First-principles data

HfTiHg (space group P4/nmm) was studied in MS-PBEl, where its D(E) averaged from about 0.2 eV below to about 0.2 eV above EF equals 1.024 states/eV per atom.
Sr3CaZn2N3Cl3 (space group Cm) was studied in DFT (r2SCAN), where its Debye temperature (elastic) equals 321.1 K.
Pd3Cu5 (space group Cmmm) (+2.4% uniaxial strain along [001]) was studied in DFT (r2SCAN) (remark: without LO-TO splitting), where its highest-frequency Γ mode without LO–TO splitting equals 242 cm-1.
Nb2CrZn (space group P4/mmm) was studied in hybrid DFT (HSE06), where its D(E) averaged from about 0.2 eV below to about 0.2 eV above EF equals 0.301 states/eV per atom, its VRH shear modulus G equals 64.64 GPa, its E_Hill equals 173.1 GPa, its elastic constant C11 equals 312.9 GPa, its elastic constant C12 equals 114.1 GPa and its elastic constant C13 equals 137.5 GPa.
Within DFT (r2SCAN), InTaO4 (space group Cmmm) (+4.5% biaxial strain in the (001) plane) is found to have a strain energy Es of 47.75 meV per atom and a mean in-plane stress (negative in compression) of 13.09 GPa.
KGaO2 (space group P6_3/mmc) was studied in AM05, where its effective mass of electrons equals 0.33 m0.
Within rev-vdW-DF2, Ga3Al2AsSb4 (space group R3m) (-2.4% uniaxial strain along [0001]) is found to have a D(E) averaged from about 0.2 eV below to about 0.2 eV above EF of 0.053 states/eV per atom.
SnGe4SSe4 (space group R3m) (-3% uniaxial strain along [0001], other dimensions held) was studied in SevenNet-l3i5 (machine-learned potential), where its min. optical phonon freq. at Γ (imag. as negative) equals 36.41 cm-1.
Within WC, L12 PtNi3 (space group Pm-3m) is found to have a D(E) averaged from about 0.2 eV below to about 0.2 eV above EF of 1.614 states/eV per atom, a ⟨vF⟩ of 2.580 10⁵ m/s, a spin polarization near EF of -63.81 % and a maximum local spin moment of 0.671 μ_B.
Within vdW-DF2, RbMg4Sb3 (space group P4/mmm) (at 8 GPa) is found to have a min. optical phonon freq. at Γ (imag. as negative) of 65.87 cm-1.
MgHfAs2 (space group R-3m) was studied in r2SCAN+SOC, where its volume equals 20.5 Å^3/atom.
GaNbO4 (space group C2/m) (+1.5% biaxial strain in the (010) plane) was studied in AK13, where its theoretical lowest direct bandgap equals 4.234 eV.
As measured, unstrained La2O3 (P-3m1) has a band gap of 5.4 eV (single crystal, optical absorption edge). Within DFT (PBEsol), A-La2O3 (+2.4% biaxial strain in the (10-10) plane, other dimensions held) is found to have a theoretical bandgap of 3.72 eV.
Pb2O3 (space group P21/c) (at 12 GPa) was studied in DFT (PBEsol), where its min. optical phonon freq. at Γ (imag. as negative) equals 48.11 cm-1.
D03 Mn3Ga (space group Fm-3m) was studied in hybrid DFT (HSE06) (remark: not the ground state; doubtful), where its E_form equals 0.07 eV/atom.
Within HSE06+D3(BJ), Hf4S2Se5Te (space group P3m1) is found to have a D(E) averaged from about 0.4 eV below to about 0.4 eV above EF of 0.128 states/eV per atom.